{"formula": "Sr₂Ga₂Al₂TeS₇", "sg": "Cm", "case": "uniaxially strained by -2.4% along [100]", "xc": "GLLB-SC", "calculated min. direct gap [eV]": 4.523}
{"formula": "GaAl2N3", "sg": "P-3m1", "xc": "B1WC", "calculated min. direct gap [eV]": 5.433, "expt.": "GaAl2N3 (alloy, P63mc): band gap 4.87 eV (film, optical transmittance and reflectance)"}
{"formula": "CdZnSSe", "sg": "R3m", "xc": "DFT-r2SCAN", "calculated min. direct gap [eV]": 1.281, "expt.": "Cd0.5Zn0.5S0.5Se0.5 (wurtzite, P63mc): band gap 2.43 eV (film, 300 K, optical transmission)"}
{"formula": "Rb₃CdH₅", "sg": "I4/mcm", "case": "constrained to the Cs₃CdH₅ lattice", "xc": "DFT-HSE06", "calculated min. direct gap [eV]": 4.255}
{"formula": "MoSSe", "sg": "Cm", "case": "(100) biaxial strain, ε = +0.75%", "xc": "HSE06+D3(BJ)", "calculated min. direct gap [eV]": 1.977, "total energy per atom referenced to zero strain [meV per atom]": 1.767, "average in-plane stress (tensile positive) [GPa]": 2.111}
{"formula": "SiGeO4", "sg": "I41md", "xc": "DFT (LDA)", "calculated min. direct gap [eV]": 3.184}
{"formula": "Ga₂AlSb₃", "sg": "I4̄m2", "case": "uniaxially strained by +1.2% along [100]", "xc": "SCAN0", "calculated min. direct gap [eV]": 1.459}
{"formula": "InBPAs", "sg": "P3m1", "xc": "r2SCAN+D3(BJ)", "calculated min. direct gap [eV]": 0.249}
{"formula": "AlInSbBi", "sg": "Pmm2", "case": "-1.6% biaxial strain in the (010) plane", "xc": "PBE0", "remark": "doubtful: the run may have ended in a false, metastable or unconverged electronic or spin state", "calculated min. direct gap [eV]": 0.341}
{"formula": "barium hexafluoronickelate(IV) (BaNiF₆)", "sg": "R3̄m", "case": "uniaxially strained by -1% along [11̄00]", "xc": "r2SCAN0", "calculated min. direct gap [eV]": 4.930}
{"formula": "platinous sulfide (PtS)", "sg": "P4₂/m", "case": "(001) biaxial strain, ε = +1.5%", "xc": "DFT-HSE06", "calculated min. direct gap [eV]": 1.196, "total energy per atom referenced to zero strain [meV per atom]": 6.169, "average in-plane stress (tensile positive) [GPa]": 3.806, "expt.": "unstrained PtS (P42/mmc): optical gap 0.8 eV (300 K, direct)"}
{"formula": "Cd2SrWO6", "sg": "C2/m", "xc": "DFT-HSE06", "calculated min. direct gap [eV]": 3.491, "Hill shear modulus [GPa]": 36.05, "modulus of elasticity (Hill average) [GPa]": 98.04, "Voigt-Reuss-Hill Poisson ratio ν_VRH": 0.360, "polycrystalline longitudinal elastic wave velocity v_l [km/s]": 4.816, "S-wave velocity of the polycrystalline material [km/s]": 2.253}
{"formula": "Al₂S₂ClBr", "sg": "Cm", "xc": "HISS+SOC", "calculated min. direct gap [eV]": 4.991}
{"formula": "Al₇P₄Sb₃", "sg": "R3m", "case": "constrained to the Ga₇P₄Sb₃ lattice", "xc": "DFT-r2SCAN", "calculated min. direct gap [eV]": 0.873}
{"formula": "monoclinic disilver carbonate", "case": "(010) biaxial strain, ε = +1.5%", "xc": "AM05", "calculated min. direct gap [eV]": 1.150}
{"formula": "Cu2CdGeSeTe3", "sg": "Cm", "xc": "DFT-HSE06", "calculated min. direct gap [eV]": 0.720}